Simulation summary

| compound | symmetry | case | expt. | theory | remark | result |
|---|---|---|---|---|---|---|
| α-cristobalite-like CO₂ | P4₁2₁2 | (100)-oriented surface, 6.0 Å film | - | r²SCAN | - | IP 8.70 eV |
| C | - | B substituting for C in a sheet, 1 in 32 | - | PBE+D3 | - | electron work function 5.25 eV |
| AlGa₂AsNP | C222₁ | - | - | PBEsol+D3(BJ) | doubtful: it includes the strain energy of another functional's geometry | E_form -0.42 eV per atom |
| chalcopyrite InCuTe₂ | - | (110)-oriented surface, 6.5 Å film | bulk InCuTe2 (I-42d): band gap = 1.06 eV | HSE06 | - | computed minimum vertical band gap 1.372 eV |
| B6N3Sb2P | P31m | - | - | PBE | - | E_form 0.52 eV per atom |
| Ta₂O₅ | Pmmn | (010)-oriented surface, 19.5 Å film | - | PBEsol | - | average distance from each atom to its closest neighbor 1.923 Å; vertical distance between the film's topmost and bottommost nuclei 17.49 Å; smallest interatomic separation 1.879 Å |
| CuScSi | - | (10-10)-oriented film, about 11 Å thick (on the ordered crystal's own axes), with Li for the outermost Sc | - | PBEsol | - | average distance from each atom to its closest neighbor 2.497 Å; geometric thickness (center to center of the outermost atoms) 9.934 Å; nearest-neighbour distance from a substitution site to the rest of the slab 2.597 Å |
| CeAsS | P4/nmm | - | - | CHGNet 0.3.0 (machine-learned potential) | - | V/N 21.9 Å^3/atom |
| Al₂AsBi | R3m | (11-20)-oriented surface, 4.3 Å film | - | PBE | - | specific surface energy 0.36 J m⁻² |
| WTiC | P3m1 | - | - | PET-MAD-S 1.6 (machine-learned potential) | - | C44 67.11 GPa |
| AgInI4 | P2/m | sheet, 2 layers | - | HSE06@PBE | - | IP 6.27 eV |
| CrAlCdS₄ | Imma | - | - | LDA | doubtful: it includes the strain energy of another functional's geometry | excess enthalpy over a mechanical mixture of Fd-3m CdCr₂S₄ and Fd-3m CdAl₂S₄ -1.886 meV atom⁻¹ |
| Hf₄S₃Se₅ | - | 2D sheet | - | PBE | - | harmonic average of the effective mass of holes over crystal directions 0.198 m_e |
| PtScMgSi | P6₃mc | (10-10)-oriented surface, 7.5 Å film | - | MACE-MPA-0 (machine-learned potential) | - | specific surface energy 1.40 J m⁻² |
| SnSiO₄ | Cmmm | (010)-oriented surface, 6.4 Å film | - | PBE | doubtful: it includes the strain energy of another functional's geometry | specific surface energy 0.85 J m⁻² |
| orthorhombic GeS | - | 2D sheet, 1 layer | - | rev-vdW-DF2 | - | cleaving energy 0.53 J m⁻² |
| CdCs₂Cl₂F₂ | I4/mmm | - | - | PBE | - | V/N 30.6 Å^3/atom |
| NbSeTe | P3m1 | neutral Se vacancy (site 3 of 4), 36-atom cell | - | PBE+D3(BJ) | - | average outward displacement of the defect's nearest neighbors 0.277 Å; largest atomic shift in the host crystal 0.609 Å |
| Zn2SeTe | P3m1 | - | ZnSe0.5Te0.5 (alloy, F-43m): band gap = 2.12 eV | HSE06@PBE | - | computed maximum bandgap in the neighbourhood of the Fermi energy 1.473 eV; computed E_gap (HOMO-LUMO) 1.473 eV |
| InN | - | (11-20)-oriented surface, 7.1 Å film | bulk InN (wurtzite, P63mc): band gap = 0.7 eV (298 K, approximate) | HSE06+D3(BJ) | - | computed VBM–CBM gap 1.28 eV |
| B20 CoSi | - | Fe_Co, 25% Fe | - | revPBE | - | computed E_gap (HOMO-LUMO) 0.000 eV |
| α-GeSe | Pnma | sheet, 2 layers | GeSe (Pnma): electron affinity = 4.27 eV (ionisation energy less the band gap) | LDA | - | electron affinity (EA) 3.80 eV |
| Mo₂S₂SeTe | P3m1 | P_Te, 1 in 4 | - | rev-vdW-DF2 | - | a 3.276 Å; c 12.79 Å; average nearest-neighbor distance at the 3-coordinate dopant site 2.454 Å; atomic volume change ΔΩ/Ω0 -2.149 % |
| pyrite PdSe₂ | - | Sb_Se, 6.25% Sb | - | PBEsol | - | a 6.173 Å; average nearest-neighbor distance at the 4-coordinate dopant site 2.628 Å; atomic volume change ΔΩ/Ω0 1.074 % |